Simulation summary

1. InAuSe (space group Cmme): SevenNet-l3i5 (machine-learned potential) (remark: doubtful: it relaxed to a cell whose proportions differ from the given one's by over 8%) formation energy 0.0 eV/atom
2. WSiC2 (space group R3m): DFT (PBE) formation energy 0.3 eV/atom
3. In₂Cr₂O₇ (space group #166): PBE+U formation energy -1.9 eV/atom
4. SbVAs2F2 (space group P-6m2): PBE+D3(BJ) formation energy -0.7 eV/atom
5. TaNbW2O8 (space group Pm): WC (remark: doubtful: it includes the strain energy of another functional's geometry) formation energy -2.3 eV/atom
6. ordered HfGa₀.₇₅Al₀.₂₅ (space group #47): MACE-MPA-0 (machine-learned potential) formation energy -0.4 eV/atom
7. CSiO₄ (space group #216): DFT (PBEsol) formation energy -1.7 eV/atom
8. tetragonal SrRuO₃ (space group #140): AM05 (remark: doubtful: it includes the strain energy of another functional's geometry) formation energy -1.9 eV/atom
9. W2B (space group Pbcn): DFT (PBE) formation energy -0.1 eV/atom [experimental value: W2B (tetragonal, I4/mcm): formation enthalpy -66.9 kJ/mol, or -0.231 eV/atom (298 K)]
10. La2CdMnO6 (space group R-3): PBE+U formation energy -2.8 eV/atom
11. Sc2PtPdBi2 (space group R3m): DFT (PBEsol) formation energy -0.9 eV/atom
12. BaCdF₄ (space group #166): PET-MAD-S 1.6 (machine-learned potential) formation energy -3.3 eV/atom
13. Ag₉In₂Sb (space group #10): DFT (PBEsol) formation energy 0.0 eV/atom
14. Rb₂LiLuCl₆ (space group #166): WC formation energy -2.2 eV/atom
15. ordered Al₀.₅In₀.₅N (space group #38): PET-OMAD-S (machine-learned potential) (remark: doubtful: it includes the strain energy of another functional's geometry) formation energy -0.3 eV/atom
16. ScAl₃O₆ (space group #8): DFT (PBEsol) formation energy -3.0 eV/atom
17. Pb₃C₂Ge (space group #119): PET-MAD-S 1.6 (machine-learned potential) formation energy 1.1 eV/atom
18. beta-Sn3N4 (space group P63/m): PET-OMat-S (machine-learned potential) formation energy 0.3 eV/atom
19. ZrTiO4 (space group I-4m2): SCAN formation energy -3.6 eV/atom [experimental value: ZrTiO4 (orthorhombic alpha-PbO2 type, disordered, Pbcn): formation enthalpy -2015 kJ/mol (powder, 298 K, oxide-melt solution calorimetry with tabulated oxide enthalpies)]
20. Ba₃CdTa₂O₉ (space group #164): DFT (PBE) formation energy -2.7 eV/atom
21. Ti₂PtNiSi₂ (space group #11): DFT (PBEsol) formation energy -1.0 eV/atom
22. Na₂FCl (space group #123): DFT (PBEsol) formation energy -2.1 eV/atom
23. FeCo2Pt3Ni2 (space group P4mm): DFT (PBEsol) formation energy 0.0 eV/atom
24. KLaTi2O6 (space group Pmm2): DFT (PBE) (remark: doubtful: it includes the strain energy of another functional's geometry) formation energy -3.0 eV/atom